Computed values

## SrMo6S8 (space group R-3), Br substituting for S (3-fold site), 1 in 16
hybrid DFT (HSE06) results
N(E) within ~0.4 eV of EF: 0.341 states/eV per atom

## hexagonal Ta₂N (space group P3̄1m, no. 162), Cd-for-Ta substitution, 1 in 18
DFT-PBEsol results
N(E) within ~0.4 eV of EF: 0.346 states/eV per atom

## Co₃Cu₂Al₂ (space group R3m, no. 160)
N12 results
calculated energy band gap: 0.00 eV

## EuPtGe₃(100) surface (space group I4mm, no. 107), 4.4 Å film
DFT-PBEsol results
total magnetic moment per atom: 1.35 μ_B/atom

## FrPbSb(010) surface (space group C2/m, no. 12), 9.2 Å film
DFT-PBEsol results
work function: 2.95 eV

## Be₂HgZnTe₄ (space group P3m1, no. 156)
HISS results
calculated energy band gap: 1.83 eV

## AuAg3 (space group I4/mmm), neutral Ag vacancy (site 1 of 2), 32-atom cell
hybrid DFT (HSE06) results
N(E) within ~0.4 eV of EF: 0.233 states/eV per atom

## Nb₆FeSn₂ (space group P31m, no. 157), Cd-for-Sn substitution, 1 in 6
DFT-PBEsol results
N(E) within ~0.4 eV of EF: 0.851 states/eV per atom

## Sc₄CSe₂S (space group I4̄m2, no. 119)
BLYP results
remark: doubtful: it includes the strain energy of another functional's geometry
ΔHf: -1.43 eV/atom

## Zr₄Pd₂Bi₃Sb₃ (space group Fmm2, no. 42)
PET-OMat-S (machine-learned potential) results
ΔHf: -0.44 eV/atom

## In3P2As (space group Pmn21), (100) surface, 10.5 Å film
DFT (LDA) results
ionisation energy: 5.19 eV

## PrZnSbO (space group P4/nmm), neutral O vacancy, 32-atom cell, from the pure elements
DFT-PBEsol results
E_form: 5.50 eV

## PtVMoSe₆, neutral antisite Mo on the Se sublattice (next to 2 Mo and 1 Pt) in a sheet, 27-atom cell, from the pure elements
MS-PBEl results
remark: doubtful: it includes the strain energy of another functional's geometry
E_form: 3.62 eV

## Mg₄Hg₄SeSTe₆ (space group Cm, no. 8)
r2SCAN+rVV10 results
remark: doubtful: it includes the strain energy of another functional's geometry
ΔH_mix relative to Mg₂Hg₂STe₃ (P3m1) and Mg₂Hg₂SeTe₃ (P3m1): -0.213 meV per atom

## K₃BP₂ (space group C2/c, no. 15)
DFT-PBEsol results
ΔHf: -0.37 eV/atom

## La₃FeAl₃Si₂ (space group P6̄2m, no. 189)
DFT-PBEsol results
C33: 157.8 GPa
C44: 83.01 GPa
VRH Poisson's ratio: 0.243
polycrystalline longitudinal elastic wave velocity vl: 5.228 km/s
isotropic aggregate VS: 3.047 km/s
Debye temperature derived from elastic moduli: 366.0 K

## ilmenite ZnSnO₃, Be-for-Zn substitution, 1 in 8
DFT (r2SCAN) results
calculated largest eigenvalue gap in the neighborhood of the Fermi level: 2.302 eV
calculated electronic gap between occupied and empty levels: 2.302 eV
expt.: undoped ZnSnO3 (R-3): band gap = 3.7 eV (powder, optical absorption)

## UCuGa(101̄0) surface (space group P6₃/mmc, no. 194), 7.9 Å film
DFT (LDA) results
work function: 4.79 eV

## Rb₂Cd₅As₄ (space group Cmcm, no. 63), neutral Cd-site vacancy (site 1 of 3), 44-atom cell, from the pure elements
OFR2 results
remark: doubtful: it includes the strain energy of another functional's geometry
E_form: 1.63 eV

## Ca₂AuGa (space group P4/mmm, no. 123), neutral Ca-site vacancy, 32-atom cell
DFT (r2SCAN) results
N(E) within ~0.4 eV of EF: 0.517 states/eV per atom

## AgCl(110) surface (space group P4₂/mnm, no. 136), 12.5 Å film
HISS results
remark: doubtful: the cells may differ in a second way, such as a distortion that only some of them made, so their differences needn't come from the stated change
E_vac − E_CBM: 4.30 eV
expt.: AgCl (Fm-3m): electron affinity = 3 eV

## PtAuGa₂ (space group P3̄m1, no. 164), neutral Pt-site vacancy, 36-atom cell, from the pure elements
DFT (r2SCAN) results
E_form: 1.70 eV

## Sn4SSe7 (space group Cm), sheet, 2 layers
rVV10 results
remark: doubtful
ionisation energy: 6.10 eV

## TiIrGe (space group Pnma, no. 62)
hybrid DFT (HSE06) results
remark: doubtful: it includes the strain energy of another functional's geometry
ΔHf: -0.85 eV/atom